First-principles data

C30H18 in C2/c, monoclinic (under 6 GPa) was studied in r²SCAN+D3(BJ), where its atomic volume equals 8.1 Å3/atom. In experiments on C30H18 (C2/c) at ambient pressure, the volume is 10.65 Å³/atom (296 K, diffraction). Within PBEsol, TiMoRu2 in P4/mmm, tetragonal (-1.6% (100) biaxial strain) is found to have an atomic volume of 14.0 Å3/atom. Fe5Pd in P-3m1, trigonal was studied in PBEsol, where its atomic volume equals 12.1 Å3/atom. Within SevenNet-l3i5+D3(BJ) (machine-learned potential), C6H8Al2O4 in P-1, triclinic is found to have an atomic volume of 9.5 Å3/atom. Within LDA, trirutile MgBi2O6 (+3% uniaxial deformation along [110]) is found to have an atomic volume of 13.2 Å3/atom. Within PBEsol, rock-salt CaO in Fm-3m is found to have an atomic volume of 13.6 Å3/atom. When it is measured, the volume is 13.94 Å³/atom (298 K, diffraction). Within r2SCAN, Zr2MnCu in Immm, orthorhombic is found to have an atomic volume of 16.6 Å3/atom. LuCo3CuC in P6/mmm, hexagonal (-0.8% uniaxial deformation along [0001]) was studied in r2SCAN, where its atomic volume equals 11.6 Å3/atom. Nb2Pt3 in I4/mmm, tetragonal was studied in optB88-vdW, where its atomic volume equals 16.3 Å3/atom. FeRhPdMn in I-4m2 (at 9 GPa) was studied in PBEsol, where its atomic volume equals 12.6 Å3/atom. Within GFN1-xTB (tight binding), ordered Ga0.625Al0.375As in R3m, rhombohedral (+1% uniaxial deformation along [11-20]) is found to have an atomic volume of 23.2 Å3/atom. Within HSE06+D3, GeCl2Br2 in C2/c, monoclinic (under 6 GPa) is found to have an atomic volume of 24.1 Å3/atom. PdNi2Si6 in I4/mmm, tetragonal was studied in PBEsol, where its atomic volume equals 14.0 Å3/atom. CaH2S2 in P-3m1, trigonal was studied in rVV10, where its atomic volume equals 19.1 Å3/atom. Within OFR2, CsCrSe2 in R-3m, rhombohedral is found to have an atomic volume of 25.4 Å3/atom. Within rVV10, C4H8N3O4As in P1 (at 0.5 GPa) is found to have an atomic volume of 9.5 Å3/atom. Nb2Ti4Mo3 in P-3m1, trigonal was studied in r2SCAN, where its atomic volume equals 16.5 Å3/atom. Within SevenNet-l3i5 (machine-learned potential), CsCl-type RhIn (+0.5% uniaxial deformation along [111]) is found to have an atomic volume of 17.1 Å3/atom. As measured, unstrained RhIn (Pm-3m) has a volume of 16.32 Å³/atom (diffraction). Within HSE06, CsHSb2MoO9 in P21/c (remark: doubtful: the cell isn't fully relaxed) is found to have an atomic volume of 16.6 Å3/atom. Within LDA, C4H6I2N2Zn in Cmcm is found to have an atomic volume of 15.5 Å3/atom. Experiment gives it a volume of 17.37 Å³/atom (220 K, diffraction). KYIn2Cl6 in R3, rhombohedral (R3 ordering, 60% unlike pairs) was studied in PBEsol, where its atomic volume equals 32.0 Å3/atom. C2H2Cl4 in P21/c was studied in SevenNet-0+D3(BJ) (machine-learned potential), where its atomic volume equals 17.5 Å3/atom. Measurements on C2H2Cl4 (P21/c) find a volume of 18.25 Å³/atom (150 K, diffraction). Within r2SCAN, NaAs3O4I2 in Amm2, orthorhombic (under 8 GPa) is found to have an atomic volume of 15.6 Å3/atom. Within HSE06, Cu2CdSiTe4 in Ama2, orthorhombic is found to have an atomic volume of 28.4 Å3/atom.